First-principles data

Calculations on Janus SnSSe with rev-vdW-DF2 yield a mean atomic volume of 24.6 Å³/atom. Calculations on AuCu3O8 (Amm2) (at 4 GPa) with LDA yield a mean atomic volume of 9.3 Å³/atom. Calculations on ThNi2P2 (P4/nmm) (+2.25% biaxial strain in the (100) plane) with SevenNet-l3i5 (machine-learned potential) yield a mean atomic volume of 15.5 Å³/atom. Calculations on tetragonal SrPbZr2O6 (P4/mmm) with PBE yield a mean atomic volume of 14.6 Å³/atom. Calculations on tetragonal ordered In0.8Ga0.2P0.2As0.8 (I-4m2) with PET-OMAD-S (machine-learned potential) yield a mean atomic volume of 26.5 Å³/atom. With r2SCAN, we obtain for Mg2ScPO2 (I4/mmm) (at 4 GPa) a mean atomic volume of 13.1 Å³/atom. With PET-OMat-S (machine-learned potential), we obtain for MgSnO2 (P3m1) a mean atomic volume of 16.0 Å³/atom. With PBE, we obtain for Fe2Co3Ni3 (Pmmm) (+1.2% uniaxial strain along [100]) a mean atomic volume of 11.1 Å³/atom. With PBEsol, we obtain for wurtzite ZnS (P63mc) a mean atomic volume of 19.3 Å³/atom. When it is measured, the volume is 19.81 Å³/atom (diffraction). Calculations on monoclinic ordered Sn0.5Ge0.5STe (Pm) with PBE+D3(BJ) yield a mean atomic volume of 25.0 Å³/atom. With LDA, we obtain for monoclinic InGaO3 (C2/m) a mean atomic volume of 11.3 Å³/atom. As measured, InGaO3 (P63/mmc) has a volume of 11.42 Å³/atom (diffraction). Calculations on rock salt ScS with LDA yield a mean atomic volume of 16.5 Å³/atom. As measured, it has a volume of 17.23 Å³/atom (diffraction). Calculations on cubic ordered Ta0.5Nb0.5Co2 (F-43m) (spins alternating (001) planes) with PBEsol yield a mean atomic volume of 12.2 Å³/atom. Calculations on monoclinic ordered In0.375Ga0.5Al0.125P (Pm) with PET-OMat-S (machine-learned potential) yield a mean atomic volume of 22.8 Å³/atom. With PBE, we obtain for trigonal InGaNSb (P3m1) a mean atomic volume of 22.7 Å³/atom. With PBE+D3(BJ), we obtain for Ba3Ca2Bi3 (P-4m2) a mean atomic volume of 39.7 Å³/atom. Calculations on M-YTaO4 with MACE-MPA-0 (machine-learned potential) yield a mean atomic volume of 12.7 Å³/atom. Measurements on YTaO4 (P2/c) find a volume of 12.21 Å³/atom (diffraction). Calculations on HfZrN2 (P-3m1) with PET-OMat-S (machine-learned potential) yield a mean atomic volume of 11.9 Å³/atom. With LAK, we obtain for ZrTaCN (R3m) a mean atomic volume of 11.9 Å³/atom. Calculations on cubic TcO3 (Pm-3m) with r2SCAN+SOC yield a mean atomic volume of 13.0 Å³/atom. With GFN1-xTB (tight binding), we obtain for trigonal ordered In0.5Ga0.5P (P3m1) a mean atomic volume of 24.1 Å³/atom. Calculations on cubic CsLaFeTaO6 (F-43m) with PBE yield a mean atomic volume of 13.6 Å³/atom. Calculations on MgCd2ZnTe4 (Cm) (-1% uniaxial strain along [001]) with PBE yield a mean atomic volume of 33.9 Å³/atom. With r2SCAN, we obtain for orthorhombic NbZrV2Si4 (Pmm2) a mean atomic volume of 15.1 Å³/atom.